| compound | space group | case | experiment | theory | remark | result |
|---|---|---|---|---|---|---|
| Hf2TiCrN4 | P2/m | - | - | SCAN | doubtful: it includes the strain energy of another functional's geometry | formation enthalpy -1.59 eV per atom |
| RuIr3Ni2Si3 | P3m1 | -1% uniaxial strain along [0001] | - | DFT (r2SCAN) | - | DOS within ~0.2 eV of EF 0.650 states/eV per atom |
| Hf3ZrS8 | I-42m | - | - | DFT (LDA) | - | average electron effective mass 0.21 m_e |
| SiO2 | Pna21 | +1.6% uniaxial strain along [001] | unstrained SiO2 (P42/mnm): optical gap = 8.75 eV (single crystal, 290 K, optical absorption threshold) | HSE06@PBE | - | theoretical minimum direct energy gap 7.487 eV |
| Zn4SeTe3 | I-42m | - | - | SCAN | - | hole effective mass (harmonic mean over directions) 0.220 m_e |
| PbSiGe2 | R3m | on the lattice of SnSiGe2 | - | DFT (PBEsol) | - | DOS within ~0.2 eV of EF 0.142 states/eV per atom |
| HfO2 | - | two-dimensional crystal, -1.2% biaxial strain in its plane | - | WC | - | electron affinity 3.53 eV |
| TaOS | Cmmm | - | - | CHGNet 0.3.0 (machine-learned potential) | - | G_VRH 35.54 GPa; modulus of elasticity (Hill average) 98.98 GPa; Poisson's ratio from the Hill-averaged bulk and shear moduli 0.392; speed of sound (longitudinal, polycrystalline) 4.940 km s⁻¹; polycrystalline transverse sound velocity 2.079 km s⁻¹; Debye temperature derived from elastic moduli 281.2 K |
| H2SiMoO6 | R-3 | - | - | DFT (PBE) | - | average electron effective mass 1.29 m_e |
| rhombohedral KAsF6 | R-3 | +3% uniaxial strain along [11-20] | - | DFT (PBE) | - | lowest zone-centre optic mode frequency (negative when imaginary) 27.37 cm^-1; ⟨ε∞⟩ 1.936; directionally averaged long-wavelength refractive index 1.391 |
| PtCu2Al | P2/m | - | - | DFT (PBE) | - | mass density 10.65 g/cm3; average nearest-neighbor distance ⟨dNN⟩ 2.612 Å; cell parameter a 4.402 Å; cell parameter along the b axis 2.813 Å; unit cell dimension c 4.605 Å; interaxial angle β in the conventional cell 107.3 degrees |
| InSc2AlN4 | P2/m | - | - | DFT (PBEsol) | doubtful | hole effective mass (harmonic mean over directions) 0.446 m_e |